| Compound | Symmetry | Case | measured | Theory | Remark | Result |
|---|---|---|---|---|---|---|
| L12 Fe₃Ga | Pm-3m, No. 221 | +0.75% uniaxial strain along [111] | - | r2SCAN meta-GGA | - | magnetic moment 1.82 μB/atom |
| Ni₉AuSn₂ | P-3m1, No. 164 | - | - | DFT-LDA | doubtful: it includes the strain energy of another functional's geometry | formation energy from the elements -0.08 eV/atom |
| Nb4GaC2As | P-6m2 | - | - | BEEF-vdW | - | D(E) averaged from about 0.2 eV below to about 0.2 eV above EF 0.371 states/eV per atom |
| Au₃AgIn₃Sb₂ | I-4m2, No. 119 | -2% biaxial strain in the (110) plane | - | HSE06 hybrid DFT | - | volume per atom 23.8 A^3/atom |
| Cs₄Ca₂Cl₄IBr₃ | Amm2, No. 38 | +0.5% uniaxial strain along [010] | - | HSE06 hybrid DFT | - | a-axis lattice constant 7.704 Å; b 7.759 Å; unit-cell edge length c 18.55 Å; mass density 3.355 g/cc; average nearest-neighbour interatomic distance 3.080 Å; minimum distance from Cl to its nearest neighbors 2.730 Å |
| AlB₂ | P6/mmm, No. 191 | +2% uniaxial strain along [1-100] | - | HSE06 hybrid DFT | - | volume per atom 8.6 A^3/atom |
| HfVTi₃S₁₀ | P3m1, No. 156 | - | - | rev-vdW-DF2 | - | computed VBM–CBM gap 0.00 eV |
| SrSbVO₅ | P-1, No. 2 | -1% biaxial strain in the (100) plane | - | r2SCAN meta-GGA | - | computed VBM–CBM gap 2.28 eV |
| BaReF₆ | R-3, No. 148 | - | - | r2SCAN meta-GGA | - | magnetic moment 0.38 μB/atom |
| Ni8Al2P | Immm | - | - | r2SCAN meta-GGA | - | a-axis lattice constant 4.000 Å; b 5.082 Å; unit-cell edge length c 12.11 Å; mass density 7.478 g/cc; average nearest-neighbour interatomic distance 2.283 Å; minimum distance from P to its nearest neighbors 2.122 Å |
| CdZn₃O₄ | P-4m2, No. 115 | -0.75% biaxial strain in the (001) plane | CdZn3O4 (alloy, P63mc): band gap 2.46 eV (film, near-band-edge luminescence) | WC | - | computed VBM–CBM gap 0.16 eV |
| Si₁₃C | Imm2, No. 44 | - | - | DFT-LDA | doubtful: it includes the strain energy of another functional's geometry | formation energy from the elements 0.09 eV/atom |
| C8H12S4 | P-1 | at 4.5 GPa | - | DFT-LDA | - | computed Eg^dir 1.352 eV |
| Lu₂NiO₄ | Fmmm, No. 69 | - | - | GAM | - | largest local spin magnetic moment μ_spin 1.253 μB |
| CoPd₇B₄ | Amm2, No. 38 | - | - | v2-sregTM | - | magnetic moment 0.08 μB/atom |
| NaMg₂AlSeS₃ | Cm, No. 8 | -1% biaxial strain in the (010) plane | - | DFT (PBEsol) | - | electron effective mass m* 0.25 m0 |